| Compound | Symmetry | Method | Remark | Formation energy [eV per atom] | measured |
|---|---|---|---|---|---|
| YSc<sub>2</sub>InN<sub>4</sub> | P4/mmm, #123 | SevenNet-0 (machine-learned potential) | - | -1.32 | - |
| CaSi | Fm-3m, #225 | revPBE | doubtful: it includes the strain energy of another functional's geometry | 0.23 | CaSi (Cmcm): formation enthalpy -99.21 kJ/mol (powder, 298 K, Knudsen effusion mass spectrometry and microbalance) |
| CuPt-ordered GaAlAs<sub>2</sub> | R3m, #160 | r2SCAN | - | -0.32 | - |
| Pb<sub>3</sub>P<sub>2</sub>As<sub>4</sub>I<sub>4</sub> | P3m1, #156 | rev-vdW-DF2 | - | 0.10 | - |
| Tl<sub>2</sub>PbO<sub>3</sub> | Cmcm, #63 | PBE | doubtful: it includes the strain energy of another functional's geometry | -0.68 | - |
| La<sub>2</sub>Ag<sub>4</sub>MgIn | P4/mmm, #123 | r2SCAN+rVV10 | doubtful: it includes the strain energy of another functional's geometry | -0.32 | - |
| LiBiTi<sub>2</sub>O<sub>6</sub> | P4/mmm, #123 | LDA | doubtful: it includes the strain energy of another functional's geometry | -2.71 | - |
| Ba2HfPbO6 | P4/mmm | revPBE | doubtful: it includes the strain energy of another functional's geometry | -2.40 | - |
| HfSiO4 | F-43m | r2SCAN | doubtful: it includes the strain energy of another functional's geometry | -3.17 | HfSiO4 (hafnon (zircon structure), I41/amd): formation enthalpy -2050.6 kJ/mol (298 K, drop solution calorimetry) |
| Mg<sub>4</sub>GeSiO<sub>8</sub> | F-43m, #216 | SCAN | - | -2.88 | - |
| YScIn<sub>2</sub>N<sub>4</sub> | Cm, #8 | LDA | - | -1.12 | - |
| Sr<sub>2</sub>NbTiO<sub>6</sub> | P4/mmm, #123 | r2SCAN | doubtful | -3.34 | - |
| PdAs | Cmc2<sub>1</sub>, #36 | PET-OMat-S (machine-learned potential) | - | -0.31 | - |
| NaBO<sub>2</sub> | P2<sub>1</sub>/c, #14 | SevenNet-0 (machine-learned potential) | - | -2.28 | NaBO2 (R-3c): formation enthalpy -977 kJ/mol (298 K) |
| SnGeSi<sub>2</sub>O<sub>8</sub> | Cmmm, #65 | r2SCAN | - | -2.26 | - |
| CrFePtNi | Pmm2, #25 | r2SCAN | - | -0.17 | - |
| Ho<sub>6</sub>Ni<sub>2</sub>Sn | Immm, #71 | PBE | - | -0.42 | - |
| TaNbAs<sub>2</sub> | Imm2, #44 | LDA | - | -0.70 | - |
| NaAlV3O8 | Cm | PBE+U | - | -2.62 | - |
| Ca<sub>3</sub>PF<sub>3</sub> | Pm-3m, #221 | PBEsol | - | -2.65 | - |
| AuCuSn<sub>8</sub> | C222, #21 | r2SCAN | doubtful: it includes the strain energy of another functional's geometry | 0.09 | - |
| Cd<sub>3</sub>Sc<sub>2</sub>SiO<sub>8</sub> | Cm, #8 | LDA | - | -2.40 | - |
| ZrNiSi<sub>2</sub> | P4/mmm, #123 | PET-OMat-S (machine-learned potential) | - | -0.48 | - |
| Ru<sub>2</sub>Nb<sub>3</sub>C<sub>2</sub>N<sub>3</sub> | Amm2, #38 | PBEsol | doubtful: it includes the strain energy of another functional's geometry | -0.39 | - |